Computed values

Crystal & Space group & Theory & Result & expt. \\
\hline
Al12NbTi6Ta5 & I4/mmm & r²SCAN & density 6.816 g/cm³; mean distance to the nearest neighbour 2.816 Å; lattice constant a 3.983 Å; lattice constant c 49.41 Å; mean distance from Nb to its 12 nearest neighbours 2.865 Å; mean distance from Ta to its 12 nearest neighbours 2.861 Å & - \\
TiInTlKCl6 & R3 & PBEsol & density 3.594 g/cm³; mean distance to the nearest neighbour 2.619 Å; lattice constant a 7.670 Å; lattice constant c 16.84 Å; mean distance from Tl to its 6 nearest neighbours 3.179 Å; mean distance from K to its 6 nearest neighbours 3.192 Å & - \\
YLa7Ge3Se5 & R3m & PBEsol & density 6.260 g/cm³; mean distance to the nearest neighbour 2.989 Å; lattice constant a 8.572 Å; lattice constant c 20.93 Å; mean distance from La to its 6 nearest neighbours 3.037 Å; mean distance from Y to its 6 nearest neighbours 2.970 Å & - \\
Ti4Ga2Sn5Ge & Cm & r²SCAN & density 7.210 g/cm³; mean distance to the nearest neighbour 2.793 Å; lattice constant a 7.741 Å; lattice constant b 7.933 Å; lattice constant c 7.727 Å; β of the conventional cell 104.5 ° & - \\
IrMo2VZr2 & Cmcm & r²SCAN & density 9.863 g/cm³; mean distance to the nearest neighbour 2.713 Å; lattice constant a 5.219 Å; lattice constant b 8.909 Å; lattice constant c 8.944 Å; mean distance from V to its 6 nearest neighbours 2.616 Å & - \\
CdNa2SiS4 & I-42m & HSE06 & density 3.105 g/cm³; mean distance to the nearest neighbour 2.405 Å; lattice constant a 7.222 Å; lattice constant c 6.454 Å; mean distance from S to its nearest neighbour 2.138 Å & - \\
Nb2VGa3F18 & P-1 & PBEsol & density 3.261 g/cm³; mean distance to the nearest neighbour 1.935 Å; lattice constant a 6.241 Å; lattice constant b 7.972 Å; lattice constant c 9.102 Å; mean distance from Nb to its 6 nearest neighbours 1.908 Å & - \\
Bi8Pt4PdNi3 & P-3m1 & r²SCAN & density 13.12 g/cm³; mean distance to the nearest neighbour 2.748 Å; lattice constant a 8.588 Å; lattice constant c 5.419 Å; mean distance from Ni to its 8 nearest neighbours 2.767 Å; mean distance from Pd to its 8 nearest neighbours 2.815 Å & - \\
Ba3SiS4O & R3m & HSE06 & density 3.855 g/cm³; mean distance to the nearest neighbour 2.344 Å; lattice constant a 9.230 Å; lattice constant c 10.23 Å; mean distance from O to its nearest neighbour 1.625 Å; mean distance from S to its nearest neighbour 2.381 Å & - \\
alpha-calcium pentafluoroaluminate & C2/c & HSE06 & density 2.896 g/cm³; mean distance to the nearest neighbour 1.858 Å; lattice constant a 8.754 Å; lattice constant b 6.357 Å; lattice constant c 7.366 Å; β of the conventional cell 114.9 ° & a = 8.712, b = 6.317, c = 7.349 Å (room-temperature structure refinement, on the paper's own axes) \\
hafnium(IV) oxide & Pbcn & r²SCAN & density 9.626 g/cm³; mean distance to the nearest neighbour 2.030 Å; lattice constant a 4.877 Å; lattice constant b 5.720 Å; lattice constant c 5.207 Å; mean distance from Hf to its 6 nearest neighbours 2.085 Å & HfO2 (phase not stated): density 10.2 g/cm³ \\
CsRbInBiI6 & F-43m & HSE06 & density 4.316 g/cm³; mean distance to the nearest neighbour 3.364 Å; lattice constant a 12.61 Å; mean distance from Cs to its 12 nearest neighbours 4.460 Å; mean distance from Rb to its 12 nearest neighbours 4.460 Å & - \\
Mg2Cd2TeS3 & Cm & r²SCAN & density 3.912 g/cm³; mean distance to the nearest neighbour 2.512 Å; lattice constant a 14.01 Å; lattice constant b 4.221 Å; lattice constant c 7.251 Å; β of the conventional cell 100.0 ° & - \\
Si2Sb2Te3S3 & P1 & rev-vdW-DF2 & density 4.597 g/cm³; mean distance to the nearest neighbour 2.404 Å; lattice constant a 6.799 Å; lattice constant b 6.801 Å; lattice constant c 7.938 Å; mean distance from Te to its nearest neighbour 2.539 Å & - \\
CoAg2Ni6Cu6 & Fmm2 & r²SCAN & density 9.404 g/cm³; mean distance to the nearest neighbour 2.472 Å; lattice constant a 3.656 Å; lattice constant b 11.00 Å; lattice constant c 17.71 Å; mean distance from Co to its 12 nearest neighbours 2.621 Å & - \\
YbLaSeS2 & Cmc21 & r²SCAN & density 6.120 g/cm³; mean distance to the nearest neighbour 2.722 Å; lattice constant a 3.996 Å; lattice constant b 12.89 Å; lattice constant c 9.590 Å; mean distance from S to its 2 nearest neighbours 2.664 Å & - \\